* Pd3NaAg2O6 (space group P2/m): LDA ΔH_f -0.81 eV per atom
* orthorhombic CaRb2BrClI2 (space group Immm, orthorhombic): r2SCAN+D3(BJ) ΔH_f -2.26 eV per atom
* rhombohedral ordered Mg0.5Zn0.5CN2 (space group R-3m, rhombohedral), superlattice with a 2 + 2 repeat: PET-OMAD-S (machine-learned potential) ΔH_f -0.38 eV per atom
* cubic Zn2AgSc (space group Fm-3m, cubic): r2SCAN-L (remark: doubtful: it includes the strain energy of another functional's geometry) ΔH_f -0.25 eV per atom
* tetragonal SnAg2Ca (space group P4/mmm, tetragonal): LDA ΔH_f -0.29 eV per atom
* tetragonal Pd2Mo (space group I4/mmm, tetragonal): PET-OMAD-S (machine-learned potential) ΔH_f 0.02 eV per atom
* orthorhombic Pb3Ge5 (space group Amm2, orthorhombic): PBEsol ΔH_f 0.26 eV per atom
* triclinic CsH2N (space group P1, triclinic): PBEsol ΔH_f -0.39 eV per atom [experiment: CsH2N (P4/nmm): formation enthalpy = -118.4 kJ/mol (powder, 298.15 K, National Bureau of Standards selected thermochemical value)]
* tetragonal AlRh3 (space group I4/mmm, tetragonal): HSE06 (remark: doubtful: it includes the strain energy of another functional's geometry) ΔH_f -0.65 eV per atom
* tetragonal PdHf2Sb3 (space group P-4m2, tetragonal): mBEEF ΔH_f -0.55 eV per atom
* monoclinic MgCa3PNI2 (space group Pm, monoclinic): r²SCAN ΔH_f -1.40 eV per atom
* tetragonal InPd2Au (space group P4/mmm, tetragonal): LDA ΔH_f -0.47 eV per atom
* tetragonal HgNaSbS4 (space group I-4, tetragonal): GAM (remark: doubtful: it includes the strain energy of another functional's geometry) ΔH_f -0.28 eV per atom
* Ru3PtNi2 (space group P3m1): HSE06 (remark: doubtful: the cell isn't fully relaxed) ΔH_f 0.00 eV per atom
* Ag3In (space group I4/mmm): HSE06 ΔH_f -0.07 eV per atom
* tetragonal Al4Ga3Sr2Si (space group P-4m2, tetragonal): MACE-MPA-0 (machine-learned potential) ΔH_f -0.31 eV per atom
* orthorhombic BePb2S3 (space group Immm, orthorhombic): MACE-MPA-0 (machine-learned potential) ΔH_f -0.35 eV per atom
* trigonal Al5InP4As2 (space group P3m1, trigonal): PET-OMat-S (machine-learned potential) ΔH_f -0.49 eV per atom
* tetragonal Ag3Zr2 (space group I4/mmm, tetragonal): rev-vdW-DF2 ΔH_f -0.05 eV per atom
* trigonal Zr4Si2CN (space group P-3m1, trigonal): PET-MAD-S 1.6 (machine-learned potential) ΔH_f -1.06 eV per atom
* tetragonal Al3CuRh2 (space group P4/mmm, tetragonal): r²SCAN ΔH_f -0.86 eV per atom
* Ba4Se3Te (space group Pmmm): HSE06 ΔH_f -2.22 eV per atom
* ZnAg2SiS4 (space group Pmn21): PBEsol ΔH_f -0.51 eV per atom
* tetragonal ordered Hf0.5Zr0.5TaSi (space group I4mm, tetragonal): HSE06 ΔH_f -0.78 eV per atom
* monoclinic NbW2HfSi4 (space group Pm, monoclinic): r²SCAN ΔH_f -0.35 eV per atom
* orthorhombic ordered CdBeS1.5Se0.5 (space group Pmm2, orthorhombic): PET-OMat-S (machine-learned potential) ΔH_f -0.73 eV per atom
* rhombohedral Ag3NaK2Sb2 (space group R-3m, rhombohedral): r2SCAN-L ΔH_f -0.34 eV per atom
* tetragonal Al2Pt2VTa (space group P-4m2, tetragonal): LDA ΔH_f -0.59 eV per atom
* rhombohedral Zn3CdSiO6 (space group R3m, rhombohedral): SevenNet-0+D3(BJ) (machine-learned potential) ΔH_f -1.47 eV per atom
* rhombohedral ZnTa2C (space group R3m, rhombohedral): r²SCAN ΔH_f -0.44 eV per atom
* hexagonal vanadium(III) nitride (VN) (space group P-62m, hexagonal): TPSS (remark: doubtful: it includes the strain energy of another functional's geometry) ΔH_f -1.03 eV per atom [experiment: VN (B1, Fm-3m): formation enthalpy = -217.3 kJ/mol, or -1.126 eV/atom]
* orthorhombic ordered MoGe0.25Si1.75 (space group Pmm2, orthorhombic): HSE06 (remark: doubtful: it includes the strain energy of another functional's geometry) ΔH_f -0.50 eV per atom